Relaxed structures from a DFT study of Sr on Ta's site in Ta3N5 (Cmcm)

They can include metastable forms and reference structures, such as a clean host or a free molecule. Learned potentials proposed many of the starting structures, and made any amorphous part.

A periodic cell (N50SrTa29, charge -3), relaxed in r2SCAN with forces of up to 0.15 eV/Å left:
80
Lattice="0 -10.2616 0 0 0 10.2984 -9.6807 -5.1308 0" pbc="T T T"
N -0.004 -6.977 0.532
Ta -9.676 -6.561 0.543
Ta -7.759 -11.636 0.627
Ta -3.862 -11.613 0.61
Ta -5.815 -6.483 0.611
Ta -1.925 -6.501 0.627
N -5.77 -12.242 0.7
N -7.737 -7.123 0.745
N -3.916 -7.115 0.687
N -1.94 -1.978 0.75
N -9.647 -15.024 1.011
N -7.731 -9.775 1.223
N -3.851 -9.759 1.231
N -5.831 -4.629 1.23
N -1.961 -4.638 1.22
Ta -5.792 -13.306 2.572
N -7.567 -12.418 2.574
Ta -7.767 -8.251 2.571
Sr -0.019 -8.293 2.573
Ta -3.907 -8.179 2.573
N -5.823 -7.505 2.573
N -2.142 -7.27 2.571
Ta -1.934 -3.115 2.57
N -0.002 -2.511 2.572
N -3.863 -2.382 2.571
N -7.723 -9.775 3.924
N -3.849 -9.759 3.913
N -5.834 -4.629 3.915
N -1.965 -4.639 3.925
N -9.638 -15.025 4.136
N -5.77 -12.242 4.442
N -7.739 -7.123 4.395
N -1.941 -1.98 4.392
Ta -7.761 -11.637 4.522
Ta -3.863 -11.612 4.538
N -3.918 -7.116 4.454
Ta -5.819 -6.482 4.536
Ta -1.929 -6.498 4.521
N -0.007 -6.98 4.612
Ta -9.678 -6.562 4.607
Ta -9.679 -14.083 5.818
Ta -7.723 -8.92 5.769
Ta -3.872 -8.88 5.762
Ta -5.807 -3.752 5.759
Ta -1.956 -3.784 5.772
N -7.731 -13.444 5.93
N -9.676 -8.38 5.917
N -5.807 -8.295 5.926
N -1.937 -8.317 5.932
N -3.866 -3.157 5.918
N -7.661 -10.739 6.398
N -3.869 -10.741 6.376
N -5.807 -5.611 6.377
N -2.02 -5.605 6.397
N -0.016 -0.554 6.461
N -5.783 -12.968 7.721
N -9.671 -12.882 7.721
Ta -7.715 -12.279 7.723
Ta -3.853 -12.284 7.723
N -7.725 -7.853 7.724
N -3.879 -7.835 7.722
Ta -9.667 -7.228 7.722
Ta -5.799 -7.156 7.724
Ta -1.927 -7.148 7.724
N -1.945 -2.726 7.721
N -7.65 -10.741 9.046
N -2.018 -5.606 9.043
N -0.006 -0.555 8.985
N -3.866 -10.742 9.065
N -5.806 -5.611 9.065
N -7.732 -13.446 9.516
N -9.678 -8.38 9.53
N -5.808 -8.296 9.522
N -1.938 -8.317 9.513
N -3.866 -3.159 9.528
Ta -9.68 -14.084 9.624
Ta -7.726 -8.918 9.673
Ta -3.876 -8.881 9.677
Ta -5.809 -3.752 9.683
Ta -1.958 -3.785 9.67

A periodic cell (N50SrTa29, charge -1), relaxed in r2SCAN with forces of up to 0.28 eV/Å left:
80
Lattice="0 -10.2616 0 0 0 10.2984 -9.6807 -5.1308 0" pbc="T T T"
Ta -7.768 -11.658 0.645
Ta -3.884 -11.609 0.603
N -0.002 -7.071 0.555
Ta -5.787 -6.479 0.601
Ta -1.907 -6.522 0.649
N -9.661 -15.175 0.749
N -5.785 -12.239 0.711
N -3.893 -7.111 0.7
Ta -9.675 -6.763 0.745
N -7.7 -7.134 0.787
N -1.974 -1.99 0.786
N -7.726 -9.787 1.226
N -3.844 -9.764 1.227
N -1.946 -4.65 1.223
N -5.847 -4.635 1.225
Ta -5.833 -13.334 2.572
N -7.617 -12.481 2.572
Sr -0.015 -8.574 2.565
Ta -7.622 -8.298 2.573
Ta -3.861 -8.202 2.574
N -9.68 -7.62 2.579
N -5.775 -7.549 2.573
N -2.08 -7.331 2.571
Ta -2.065 -3.166 2.573
N -3.903 -2.429 2.572
N -7.72 -9.787 3.925
N -3.838 -9.765 3.919
N -5.844 -4.635 3.923
N -1.95 -4.65 3.927
N -9.658 -15.167 4.38
N -5.784 -12.239 4.432
N -7.702 -7.133 4.359
N -3.896 -7.113 4.442
Ta -9.676 -6.754 4.415
N -1.974 -1.991 4.363
Ta -7.768 -11.661 4.499
Ta -3.885 -11.609 4.548
Ta -5.791 -6.479 4.549
Ta -1.91 -6.521 4.497
N -0.004 -7.071 4.581
Ta -7.696 -8.911 5.765
Ta -3.864 -8.873 5.767
Ta -1.986 -3.775 5.772
Ta -5.822 -3.745 5.77
N -7.714 -13.392 5.942
Ta -0.006 -8.824 5.858
N -5.805 -8.294 5.923
N -1.961 -8.268 5.948
N -9.676 -8.233 5.877
N -3.871 -3.161 5.918
N -7.687 -10.716 6.382
N -3.863 -10.74 6.376
N -5.817 -5.608 6.378
N -2.005 -5.583 6.382
N -9.679 -5.39 6.984
N -5.771 -12.949 7.724
N -9.677 -12.779 7.718
Ta -3.855 -12.278 7.724
Ta -7.7 -12.231 7.723
N -7.737 -7.887 7.725
N -3.901 -7.817 7.723
Ta -9.666 -7.252 7.723
Ta -5.805 -7.15 7.723
Ta -1.962 -7.096 7.724
N -1.936 -2.755 7.723
N -0.002 -0.254 8.431
N -7.68 -10.715 9.062
N -3.856 -10.741 9.068
N -5.814 -5.61 9.066
N -2.004 -5.581 9.06
N -7.716 -13.396 9.502
N -5.807 -8.295 9.527
N -1.962 -8.269 9.496
N -3.871 -3.163 9.531
Ta -0.007 -8.827 9.574
N -9.677 -8.224 9.572
Ta -7.698 -8.907 9.676
Ta -3.866 -8.874 9.675
Ta -1.989 -3.774 9.672
Ta -5.824 -3.746 9.672

A periodic cell (N50SrTa29, charge +1), relaxed in r2SCAN with forces of up to 0.17 eV/Å left:
80
Lattice="0 -10.2616 0 0 0 10.2984 -9.6807 -5.1308 0" pbc="T T T"
N -9.675 -12.21 0.595
Ta -3.873 -11.611 0.605
N -0.032 -10.069 0.609
Ta -5.785 -6.484 0.605
N -5.775 -12.241 0.72
Ta -7.713 -11.654 0.677
N -3.883 -7.122 0.702
Ta -9.669 -6.788 0.736
Ta -1.941 -6.518 0.683
N -7.693 -7.141 0.781
N -1.974 -2.016 0.782
N -7.711 -9.793 1.236
N -3.839 -9.772 1.23
N -1.954 -4.662 1.237
N -5.834 -4.642 1.224
N -7.627 -12.519 2.574
Sr -0.011 -8.707 2.577
Ta -7.613 -8.281 2.572
Ta -3.86 -8.226 2.575
N -9.672 -7.598 2.575
N -5.768 -7.552 2.57
N -2.06 -7.371 2.577
Ta -5.825 -3.097 2.575
Ta -2.064 -3.145 2.572
N -3.902 -2.434 2.577
N -7.713 -9.799 3.91
N -3.841 -9.774 3.922
N -1.942 -4.654 3.918
N -5.835 -4.642 3.925
N -5.784 -12.247 4.434
N -7.69 -7.161 4.364
N -3.894 -7.117 4.438
Ta -9.669 -6.789 4.416
N -1.972 -1.998 4.364
Ta -7.723 -11.653 4.475
Ta -3.878 -11.615 4.546
Ta -5.792 -6.481 4.55
Ta -1.948 -6.514 4.473
N -9.605 -15.201 4.554
N -0.002 -7.081 4.558
Ta -7.672 -8.925 5.751
Ta -3.87 -8.883 5.765
Ta -0.001 -8.617 5.823
Ta -5.808 -3.758 5.773
Ta -1.995 -3.786 5.754
N -9.667 -8.259 5.876
N -5.799 -8.302 5.926
N -3.867 -3.173 5.917
N -7.7 -13.411 5.962
N -1.974 -8.267 5.952
N -7.665 -10.731 6.368
N -3.848 -10.749 6.374
N -5.827 -5.62 6.38
N -2.015 -5.589 6.373
N -0.147 -0.246 7.137
N -5.758 -12.944 7.723
N -9.67 -12.765 7.728
Ta -3.852 -12.279 7.723
Ta -7.657 -12.218 7.729
N -7.729 -7.898 7.721
N -3.901 -7.815 7.727
Ta -9.658 -7.383 7.727
Ta -5.792 -7.152 7.727
Ta -1.989 -7.082 7.726
N -1.927 -2.744 7.727
N -9.473 -5.379 8.329
N -3.841 -10.752 9.07
N -7.655 -10.724 9.075
N -5.819 -5.617 9.07
N -2.005 -5.596 9.079
N -7.689 -13.394 9.505
N -5.798 -8.301 9.528
N -1.964 -8.291 9.479
N -3.865 -3.174 9.531
Ta -9.676 -13.747 9.637
N -9.671 -8.259 9.573
Ta -7.672 -8.92 9.693
Ta -3.868 -8.886 9.679
Ta -5.804 -3.755 9.673
Ta -1.998 -3.789 9.694

A periodic cell (N50SrTa29, charge -2, atomic moments summing to 0.8 μB), relaxed in r2SCAN with forces of up to 0.12 eV/Å left:
80
Lattice="0 -10.2616 0 0 0 10.2984 -9.6807 -5.1308 0" pbc="T T T"
N -0.004 -7.006 0.542
Ta -7.76 -11.642 0.642
Ta -3.865 -11.612 0.609
Ta -9.674 -6.615 0.553
Ta -5.81 -6.483 0.609
Ta -1.92 -6.502 0.637
N -5.771 -12.238 0.704
N -7.733 -7.129 0.747
N -3.91 -7.112 0.689
N -1.943 -1.985 0.748
N -9.649 -15.052 0.946
N -7.741 -9.774 1.226
N -3.848 -9.76 1.23
N -5.832 -4.632 1.229
N -1.943 -4.636 1.223
Ta -5.797 -13.311 2.571
N -7.576 -12.443 2.572
Sr -0.023 -8.372 2.574
Ta -7.739 -8.251 2.572
Ta -3.899 -8.183 2.572
N -9.68 -7.573 2.572
N -5.82 -7.518 2.572
N -2.129 -7.288 2.572
Ta -1.954 -3.114 2.57
N -3.861 -2.394 2.571
N -7.746 -9.775 3.922
N -3.843 -9.76 3.915
N -5.833 -4.631 3.917
N -1.94 -4.635 3.924
N -9.619 -15.053 4.2
N -5.771 -12.239 4.438
N -7.732 -7.134 4.396
N -1.943 -1.984 4.393
Ta -7.765 -11.643 4.508
Ta -3.865 -11.611 4.539
N -3.913 -7.113 4.452
Ta -5.812 -6.482 4.538
Ta -1.921 -6.501 4.504
N -0.006 -7.007 4.602
Ta -9.674 -6.613 4.585
Ta -9.68 -14.029 5.836
Ta -7.709 -8.923 5.772
Ta -3.871 -8.878 5.763
Ta -5.812 -3.751 5.76
Ta -1.973 -3.787 5.774
N -7.726 -13.431 5.936
N -9.678 -8.349 5.919
N -5.806 -8.297 5.925
N -1.944 -8.303 5.938
N -3.869 -3.158 5.917
N -7.654 -10.739 6.388
N -3.865 -10.74 6.374
N -5.815 -5.61 6.376
N -2.032 -5.603 6.389
N -0.028 -0.516 6.515
N -5.782 -12.961 7.722
N -9.674 -12.878 7.721
Ta -7.704 -12.264 7.725
Ta -3.857 -12.278 7.724
N -7.727 -7.866 7.722
N -3.888 -7.828 7.722
Ta -9.672 -7.243 7.719
Ta -5.806 -7.151 7.724
Ta -1.949 -7.133 7.721
N -1.95 -2.736 7.723
N -9.675 -5.642 8.932
N -7.653 -10.738 9.053
N -3.86 -10.741 9.067
N -5.816 -5.61 9.067
N -2.021 -5.603 9.051
N -7.727 -13.428 9.513
N -9.679 -8.348 9.528
N -5.808 -8.298 9.522
N -1.947 -8.304 9.506
N -3.87 -3.162 9.529
Ta -0.002 -8.893 9.613
Ta -7.712 -8.922 9.671
Ta -3.874 -8.878 9.679
Ta -5.813 -3.751 9.682
Ta -1.975 -3.787 9.668

A periodic cell (N50SrTa29, charge -3), relaxed in r2SCAN with forces of up to 0.22 eV/Å left:
80
Lattice="0 -10.2616 0 0 0 10.2984 -9.6807 -5.1308 0" pbc="T T T"
Ta -7.742 -11.641 0.633
Ta -3.861 -11.629 0.635
Ta -9.674 -6.489 0.562
Ta -5.807 -6.498 0.637
Ta -1.924 -6.513 0.631
N 0.001 -7.077 0.737
N -5.802 -12.225 0.762
N -7.749 -7.079 0.757
N -3.877 -7.096 0.763
N -1.929 -1.95 0.757
N 0 -9.764 1.121
N -7.746 -9.794 1.238
N -3.913 -9.778 1.237
N -1.952 -4.669 1.238
N -5.777 -4.649 1.236
N -5.823 -7.56 2.547
N -0.003 -2.533 2.494
N -3.862 -2.426 2.54
N -7.729 -12.713 2.561
Ta -7.753 -8.283 2.568
Ta -0.011 -8.276 2.609
Ta -3.898 -8.241 2.565
N -1.952 -7.592 2.567
Ta -1.953 -3.154 2.562
Ta -5.805 -3.109 2.569
N -9.677 -15.018 3.692
N -7.686 -9.796 3.921
N -3.87 -9.764 3.932
N -1.983 -4.673 3.917
N -5.795 -4.634 3.931
N -5.761 -12.206 4.328
N -9.676 -12.149 4.303
N -7.749 -7.119 4.348
N -3.916 -7.068 4.331
N -1.944 -2.006 4.341
Ta -0.007 -1.374 4.371
Ta -3.846 -11.619 4.54
Ta -5.833 -6.489 4.545
Ta -7.736 -11.678 4.567
Ta -1.943 -6.553 4.567
Ta -7.755 -8.911 5.735
Ta -1.921 -3.787 5.725
Ta -3.907 -8.856 5.765
Ta -5.762 -3.724 5.765
N -5.811 -8.235 5.912
N -3.858 -3.105 5.919
Sr -9.668 -14.111 5.973
N -7.552 -13.25 5.957
N -9.678 -8.618 5.966
N -2.112 -8.129 5.961
N -0.064 -0.923 6.226
N -7.63 -10.713 6.392
N -3.848 -10.724 6.379
N -5.839 -5.591 6.38
N -2.046 -5.587 6.39
Ta -3.838 -12.263 7.736
Ta -7.692 -12.223 7.736
N -7.734 -7.866 7.748
Ta -9.678 -7.215 7.685
Ta -5.822 -7.132 7.74
Ta -1.958 -7.098 7.735
N -5.737 -12.959 7.799
N -3.935 -7.823 7.799
N -1.944 -2.749 7.756
N -9.673 -12.655 7.92
N -9.666 -5.6 8.983
N -7.647 -10.722 9.101
N -3.857 -10.73 9.076
N -5.809 -5.6 9.078
N -2.015 -5.597 9.101
N -1.959 -8.305 9.545
N -7.716 -13.425 9.551
Ta -0.004 -8.858 9.632
N -5.825 -8.27 9.581
N 0 -3.203 9.605
N -3.855 -3.136 9.587
Ta -7.75 -8.883 9.687
Ta -3.894 -8.878 9.673
Ta -1.943 -3.755 9.682
Ta -5.796 -3.747 9.676

A periodic cell (N50SrTa29, charge -1), relaxed in r2SCAN with forces of up to 0.28 eV/Å left:
80
Lattice="0 -10.2616 0 0 0 10.2984 -9.6807 -5.1308 0" pbc="T T T"
Ta -7.731 -11.645 0.624
Ta -3.876 -11.609 0.624
Ta -9.678 -6.494 0.599
Ta -5.803 -6.476 0.627
Ta -1.946 -6.511 0.621
N -0.005 -7.095 0.729
N -1.946 -1.94 0.749
N -5.812 -12.223 0.751
N -7.742 -7.07 0.75
N -3.877 -7.091 0.751
N -9.679 -14.908 1.125
N -7.703 -9.806 1.236
N -3.887 -9.763 1.226
N -1.992 -4.676 1.235
N -5.808 -4.631 1.226
N -0.007 -2.546 2.415
Ta -7.685 -8.289 2.54
N -5.796 -7.563 2.532
Ta -2.026 -3.159 2.541
N -3.898 -2.428 2.533
N -7.745 -12.683 2.563
Ta -3.878 -8.228 2.572
Ta -0.018 -8.228 2.618
N -1.947 -7.558 2.566
Ta -5.833 -3.097 2.582
N -0.011 -9.815 3.756
N -7.688 -9.774 3.932
N -3.89 -9.745 3.924
N -5.8 -4.616 3.924
N -1.998 -4.643 3.93
Ta -0.007 -1.364 4.086
N -7.738 -7.079 4.27
N -0.004 -7.018 4.294
N -1.957 -1.958 4.274
N -5.789 -12.199 4.364
N -3.899 -7.062 4.358
Ta -3.866 -11.587 4.521
Ta -5.822 -6.458 4.523
Ta -7.783 -11.669 4.582
Ta -1.907 -6.537 4.582
Ta -7.708 -8.86 5.713
Ta -1.976 -3.726 5.711
Ta -3.879 -8.838 5.774
Ta -5.808 -3.703 5.781
N -7.637 -13.284 5.949
N -5.838 -8.25 5.901
N -2.054 -8.15 5.949
N -9.678 -8.09 5.897
N -3.845 -3.123 5.904
N -0.007 -1.464 6.074
Sr -0.009 -9.347 6.195
N -7.846 -10.666 6.388
N -3.814 -10.718 6.365
N -5.87 -5.585 6.363
N -1.841 -5.533 6.387
Ta -7.739 -12.221 7.708
Ta -3.848 -12.249 7.741
Ta -5.826 -7.118 7.746
Ta -1.934 -7.089 7.705
N -5.755 -12.932 7.753
N -7.733 -7.888 7.783
N -3.931 -7.8 7.757
N -1.95 -2.755 7.781
N -0.002 -7.579 7.893
Ta -9.678 -7.26 7.939
N -9.679 -5.568 8.907
N -7.656 -10.726 9.089
N -3.867 -10.722 9.069
N -5.818 -5.592 9.069
N -2.022 -5.596 9.09
N -7.729 -13.413 9.525
N -1.959 -8.289 9.521
N -5.806 -8.264 9.575
N -0.003 -3.229 9.647
N -3.883 -3.135 9.575
Ta -7.699 -8.904 9.688
Ta -3.883 -8.866 9.673
Ta -0.011 -8.8 9.676
Ta -1.999 -3.771 9.688
Ta -5.815 -3.736 9.675

A periodic cell (N50SrTa29, charge +1), relaxed in r2SCAN with forces of up to 1.06 eV/Å left:
80
Lattice="0 -10.2616 0 0 0 10.2984 -9.6807 -5.1308 0" pbc="T T T"
Ta -7.727 -11.61 0.605
Ta -3.863 -11.61 0.593
Ta -9.602 -6.465 0.552
Ta -5.738 -6.449 0.591
N -9.649 -12.22 0.74
N -5.798 -12.204 0.744
N -7.679 -7.056 0.73
Ta -1.899 -6.528 0.668
N -1.894 -1.954 0.728
N -3.836 -7.107 0.764
N -9.647 -14.899 1.128
N -3.887 -9.763 1.213
N -7.68 -9.75 1.202
N -2.016 -4.669 1.235
N -5.782 -4.63 1.201
N -9.638 -7.607 2.419
Ta -7.611 -8.274 2.539
N -1.899 -7.574 2.549
Ta -5.834 -3.107 2.539
Ta -2.02 -3.115 2.494
N -3.876 -2.433 2.504
N -7.765 -12.716 2.566
Ta -3.814 -8.278 2.612
N -5.728 -7.571 2.585
Ta -9.665 -13.475 2.677
N -0.037 -9.937 3.825
N -7.727 -9.731 3.922
N -5.681 -4.624 3.912
N -1.797 -4.611 3.869
N -3.656 -9.772 3.959
Ta -9.677 -6.659 4.111
N -5.809 -12.199 4.27
N -7.695 -7.013 4.319
N -1.951 -2.021 4.318
N -0.015 -7.148 4.398
Ta -1.854 -6.407 4.403
Ta -3.918 -11.627 4.509
N -3.779 -7.147 4.471
Ta -5.744 -6.453 4.522
Ta -7.786 -11.648 4.557
Ta -7.773 -8.807 5.72
Ta -3.993 -8.939 5.821
Ta -5.732 -3.689 5.765
Ta -1.884 -3.708 5.759
N -7.519 -13.199 5.923
N -5.867 -8.262 5.928
N -9.675 -7.947 5.885
N -3.781 -3.112 5.866
Sr -9.366 -14.567 6.208
N -4.394 -10.792 6.273
N -1.878 -5.678 6.274
N -7.885 -10.624 6.368
N -5.873 -5.562 6.355
N -2.115 -9.636 6.584
N -1.826 -10.777 6.937
N -3.78 -7.758 7.599
Ta -7.679 -12.156 7.686
Ta -3.783 -12.206 7.683
N -7.753 -7.723 7.746
Ta -5.775 -7.091 7.707
N -1.921 -2.989 7.75
N -5.705 -12.924 7.76
N -9.641 -12.726 7.808
Ta -1.84 -6.966 7.825
Ta -0.044 -2.085 7.859
N -9.574 -5.544 8.911
N -3.765 -10.707 9.047
N -7.642 -10.675 9.081
N -5.724 -5.574 9.052
N -1.878 -5.59 9.116
N -7.697 -13.368 9.499
N -9.655 -8.274 9.541
N -5.739 -8.258 9.471
N -1.911 -8.276 9.54
Ta -5.779 -3.704 9.63
N -3.842 -3.103 9.555
Ta -9.631 -13.916 9.676
Ta -3.818 -8.862 9.682
Ta -7.654 -8.84 9.652
Ta -1.974 -3.718 9.713

A periodic cell (N50SrTa29, charge +3), relaxed in r2SCAN with forces of up to 0.81 eV/Å left:
80
Lattice="0 -10.2616 0 0 0 10.2984 -9.6807 -5.1308 0" pbc="T T T"
Ta -7.763 -11.63 0.606
Ta -3.89 -11.632 0.611
Ta -9.642 -6.484 0.61
Ta -5.785 -6.457 0.622
N -9.68 -12.263 0.738
N -5.833 -12.233 0.734
N -7.714 -7.096 0.731
Ta -1.944 -6.551 0.689
N -1.922 -1.984 0.721
N -3.882 -7.104 0.77
N -0.007 -9.804 1.139
N -7.681 -9.777 1.235
N -3.885 -9.778 1.223
N -5.851 -4.632 1.209
N -2.063 -4.673 1.258
Ta -5.84 -13.353 2.542
N -9.66 -7.565 2.486
Ta -2.026 -3.098 2.514
N -3.888 -2.409 2.53
N -7.758 -12.686 2.579
Ta -7.657 -8.282 2.569
Ta -3.86 -8.268 2.606
N -1.946 -7.573 2.557
N -5.781 -7.545 2.602
Ta -9.655 -13.42 2.677
N -9.555 -14.991 3.834
N -3.824 -9.758 3.933
N -5.656 -4.62 3.884
N -1.854 -4.567 3.895
N -7.741 -9.728 3.951
Ta -0.006 -1.432 4.175
N -5.8 -12.204 4.332
N -0.047 -7.057 4.312
N -1.963 -1.978 4.346
N -7.729 -7.002 4.404
Ta -1.887 -6.37 4.399
Ta -3.889 -11.596 4.513
N -3.807 -7.142 4.496
Ta -5.762 -6.427 4.501
Ta -7.82 -11.672 4.573
Ta -7.854 -8.823 5.732
Ta -5.73 -3.64 5.7
N -1.013 -10.021 5.829
Ta -4.102 -8.853 5.804
Ta -1.913 -3.688 5.773
N -7.601 -13.243 5.9
N -5.902 -8.335 5.923
N -3.814 -3.12 5.895
N -0.032 -2.839 5.947
N -1.696 -9.154 6.019
N -1.885 -5.66 6.282
N -5.916 -5.565 6.336
N -3.996 -10.74 6.365
N -7.984 -10.645 6.382
Sr -8.333 -5.022 6.809
N -3.763 -7.793 7.554
N -5.787 -12.932 7.739
Ta -7.797 -12.181 7.654
Ta -3.91 -12.248 7.73
N -7.728 -7.694 7.754
N -0.023 -7.727 7.783
Ta -5.75 -7.118 7.758
Ta -1.851 -6.965 7.817
N -1.996 -2.793 7.768
Ta -0.076 -2.273 8.008
N -0.034 -0.523 8.912
N -5.807 -5.595 9.05
N -7.651 -10.717 9.089
N -3.809 -10.737 9.076
N -1.89 -5.591 9.118
N -7.771 -13.434 9.464
N -5.735 -8.277 9.476
N -9.665 -8.436 9.608
N -1.958 -8.256 9.559
N -3.907 -3.154 9.576
Ta -7.628 -8.898 9.698
Ta -3.83 -8.902 9.714
Ta -0.035 -8.822 9.679
Ta -5.852 -3.718 9.653
Ta -2.054 -3.757 9.763

A periodic cell (N50SrTa29, charge -2, atomic moments summing to 0.8 μB), relaxed in r2SCAN with forces of up to 0.22 eV/Å left:
80
Lattice="0 -10.2616 0 0 0 10.2984 -9.6807 -5.1308 0" pbc="T T T"
Ta -7.736 -11.643 0.627
Ta -3.867 -11.621 0.633
Ta -9.678 -6.494 0.576
Ta -5.809 -6.49 0.635
Ta -1.939 -6.512 0.628
N -0.004 -7.089 0.736
N -5.807 -12.224 0.76
N -7.75 -7.077 0.755
N -3.88 -7.093 0.762
N -1.937 -1.947 0.754
N -0.007 -9.768 1.119
N -7.727 -9.802 1.239
N -3.904 -9.771 1.237
N -1.974 -4.673 1.236
N -5.795 -4.642 1.235
N -5.814 -7.563 2.544
N -0.006 -2.54 2.461
N -3.88 -2.429 2.539
N -7.741 -12.699 2.565
Ta -7.725 -8.29 2.556
Ta -0.016 -8.254 2.592
Ta -3.892 -8.235 2.569
N -1.95 -7.576 2.566
Ta -1.985 -3.159 2.552
Ta -5.819 -3.104 2.573
N -9.676 -15.014 3.687
N -7.691 -9.793 3.925
N -3.875 -9.758 3.933
N -1.986 -4.665 3.921
N -5.8 -4.626 3.931
Ta -0.005 -1.382 4.243
N -5.777 -12.201 4.341
N -7.744 -7.113 4.317
N -3.91 -7.062 4.341
N -0.003 -7.057 4.317
N -1.951 -1.994 4.314
Ta -3.856 -11.612 4.532
Ta -5.829 -6.478 4.535
Ta -7.759 -11.679 4.569
Ta -1.93 -6.547 4.574
Ta -7.73 -8.895 5.727
Ta -1.951 -3.765 5.721
Ta -3.903 -8.854 5.768
Ta -5.778 -3.721 5.773
N -5.822 -8.237 5.911
N 0.001 -3.333 5.944
N -3.857 -3.109 5.915
Sr -9.679 -14.216 6.015
N -7.579 -13.259 5.959
N -2.102 -8.132 5.963
N -0.032 -1.072 6.182
N -7.73 -10.696 6.391
N -3.842 -10.723 6.376
N -5.851 -5.591 6.377
N -1.958 -5.566 6.391
Ta -3.843 -12.258 7.741
Ta -7.709 -12.228 7.731
Ta -5.824 -7.128 7.746
Ta -1.957 -7.1 7.732
N -5.745 -12.95 7.787
N -7.732 -7.882 7.769
N -3.936 -7.812 7.791
Ta -9.676 -7.236 7.801
N -1.95 -2.755 7.77
N -9.679 -12.682 7.907
N -9.674 -5.591 8.951
N -7.656 -10.726 9.098
N -3.862 -10.728 9.076
N -5.814 -5.598 9.079
N -2.015 -5.597 9.098
N -7.724 -13.423 9.543
N -1.962 -8.299 9.538
Ta -0.009 -8.836 9.642
N -5.819 -8.27 9.586
N -0.003 -3.214 9.624
N -3.869 -3.136 9.588
Ta -7.731 -8.892 9.688
Ta -3.896 -8.875 9.676
Ta -1.967 -3.762 9.684
Ta -5.803 -3.744 9.677

A periodic cell (N50SrTa29, atomic moments summing to 0.7 μB), relaxed in r2SCAN with forces of up to 0.46 eV/Å left:
80
Lattice="0 -10.2616 0 0 0 10.2984 -9.6807 -5.1308 0" pbc="T T T"
Ta -7.719 -11.659 0.625
Ta -3.865 -11.604 0.631
Ta -9.675 -6.486 0.59
Ta -5.805 -6.474 0.635
Ta -1.949 -6.526 0.623
N 0 -7.1 0.731
N -5.798 -12.231 0.761
N -7.74 -7.074 0.755
N -3.879 -7.098 0.762
N -1.941 -1.946 0.754
N -0.001 -9.785 1.134
N -7.678 -9.811 1.244
N -3.875 -9.762 1.237
N -2.01 -4.679 1.243
N -5.808 -4.631 1.236
N -0.003 -2.569 2.393
Ta -7.675 -8.306 2.545
Ta -2.023 -3.175 2.549
N -7.733 -12.673 2.57
Ta -3.878 -8.225 2.584
Ta -0.01 -8.201 2.619
N -5.803 -7.558 2.558
N -1.949 -7.549 2.573
Ta -5.822 -3.096 2.592
N -3.883 -2.422 2.561
N -9.669 -14.918 3.76
N -7.672 -9.769 3.946
N -3.891 -9.745 3.932
N -5.79 -4.616 3.931
N -1.999 -4.637 3.944
Ta -9.68 -6.474 3.984
N -7.763 -7.062 4.298
N 0 -6.995 4.285
N -1.921 -1.93 4.303
N -5.783 -12.202 4.38
N -3.897 -7.06 4.37
Ta -3.863 -11.581 4.525
Ta -5.815 -6.45 4.527
Ta -7.775 -11.672 4.583
Ta -1.904 -6.54 4.582
Ta -7.674 -8.873 5.729
Ta -2.001 -3.738 5.73
Ta -3.863 -8.836 5.784
Ta -5.817 -3.704 5.793
N -7.651 -13.289 5.949
N -5.823 -8.259 5.909
N -2.032 -8.153 5.948
N -9.673 -8.128 5.945
N -3.85 -3.132 5.91
N -9.678 -6.72 6.007
Sr -0.004 -9.385 6.214
N -7.826 -10.669 6.399
N -3.789 -10.717 6.373
N -5.895 -5.588 6.372
N -1.854 -5.535 6.399
Ta -7.741 -12.231 7.71
Ta -3.856 -12.245 7.748
Ta -1.928 -7.094 7.709
N -5.757 -12.937 7.752
N -7.73 -7.867 7.784
N -3.917 -7.8 7.761
Ta -5.811 -7.114 7.754
N -1.943 -2.73 7.775
N -9.678 -12.736 7.896
Ta -9.674 -7.335 8.005
N -9.677 -5.593 8.903
N -7.652 -10.732 9.094
N -3.869 -10.725 9.08
N -5.805 -5.595 9.081
N -2.012 -5.6 9.095
N -7.724 -13.414 9.536
N -1.954 -8.287 9.534
N -5.798 -8.268 9.574
N -3.881 -3.137 9.57
Ta -7.672 -8.919 9.708
Ta -3.877 -8.869 9.685
Ta -0.006 -8.806 9.68
N -9.679 -8.39 9.665
Ta -2.014 -3.785 9.713
Ta -5.811 -3.74 9.687
